First-principles data

compound & space group & system & functional & remark & result & expt. \\
\hline
Cs2CdGe3S8 & P212121 & - & revPBE & it relaxed far from the starting structure & formation energy -0.70 eV/atom & - \\
Cu2Sb-type dimanganese antimonide & - & - & r2SCANh & - & formation energy -0.21 eV/atom & formation enthalpy -27.6 kJ/mol, or -0.09535 eV/atom (powder, 298 K, high-temperature direct synthesis calorimetry) \\
EuMg2Sb2 & P-3m1 & - & BLYP & - & magnetic moment 1.40 μB/atom & saturation moment per atom 1.4 μB (trigonal CaAl2Si2-type, single crystal, in a saturating field, 1.8 K, isothermal magnetization up to 5.5 T) \\
CaGeO3 perovskite & Pnma & - & r2SCAN+rVV10 & - & cohesive energy 5.52 eV per atom & - \\
bismutocolumbite (bismuth orthoniobate) & - & - & B3LYP & - & lattice constant a 5.796 Å; lattice constant b 11.854 Å; lattice constant c 5.084 Å & a = 5.683, b = 11.717, c = 4.985 Å (diffraction, on the paper's own axes) \\
B2 TmZn & - & - & PBE0 & - & volume 21.9 Å³/atom & volume 21.70 Å³/atom (diffraction) \\
hexagonal tungsten monocarbide & - & - & r2SCAN-L & - & lattice constant a 2.922 Å; lattice constant c 2.847 Å & a = 2.9, c = 2.831 Å (hexagonal, MoC type) \\
Ta4AlC3 MAX phase & - & structure from r2SCAN relaxation & RPA & - & bulk modulus 250 GPa & bulk modulus 261 GPa (powder, anvil cell compression) \\
1T-vanadium(IV) selenide & - & - & PBE+D3 & - & volume 18.8 Å³/atom & - \\
perovskite potassium zinc trifluoride & - & - & RPBE & - & elastic constant C33 94.6 GPa; elastic constant C44 30.8 GPa; elastic constant C66 30.8 GPa & C44 38.1 GPa \\
SrGeO3 & Pm-3m & - & DFT (PBEsol) & - & bulk modulus 180 GPa & bulk modulus 194 GPa (powder X-ray diffraction in a diamond anvil cell) \\
monoclinic Ba6SbB3S12 & P21/c & - & r2SCAN+rVV10 & - & theoretical band gap 2.81 eV & - \\
C14 ScFe2 & - & - & optB88-vdW & - & magnetic moment 0.84 μB/atom & net moment 0.967 μB/atom (at 4.2 K, by magnetometry) \\
defect chalcopyrite cadmium gallium sulfide & I-4 & structure from r2SCAN relaxation & evGW0 & - & theoretical band gap 3.88 eV & band gap 3.58 eV (300 K) \\
β-dimolybdenum nitride & - & - & HSE06+D3 & - & isotropic shear modulus 121 GPa; isotropic Young's modulus 327 GPa; isotropic Poisson's ratio 0.352; elastic constant C11 687 GPa; elastic constant C12 168 GPa; elastic constant C13 279 GPa & Mo2N (fcc, Fm-3m): Young's modulus 401 GPa (film, nanoindentation) \\
pyrite FeS2 & Pa-3 & - & r2SCAN meta-GGA & - & volume 13.2 Å³/atom & volume 13.25 Å³/atom (295 K, diffraction) \\